Crystal  Symmetry  System  Method  Remark  Result  measured
orthorhombic Cu6SnPb  Pmm2  -  DFT-PBE  doubtful: it includes the strain energy of another functional's geometry  formation energy 0.10 eV per atom  -
cubic NiV2  Fm-3m  -  RPBE  -  lowest optical phonon at the zone centre (negative if imaginary) 190.8 cm⁻¹  -
VOCl  -  two-dimensional (2D) nanosheet, strained +1% along both in-plane axes  DFT-HSE06  -  largest spin moment on one atom 1.882 μB  -
B1 ZrN  -  -  DFT-r2SCAN  -  density of states within about 0.2 eV of the Fermi level 0.327 states/eV per atom; mean Fermi velocity 10.39 10⁵ m/s; shear modulus (Hill average) 157.5 GPa; Young's modulus (Hill average) 394.3 GPa; elastic constant C11 562.3 GPa; elastic constant C12 115.9 GPa  shear modulus 153 GPa (rock salt, average shear modulus), Young's modulus 500 GPa (cubic), C11 471 GPa (295 K, neutron scattering), C12 88 GPa (rock salt)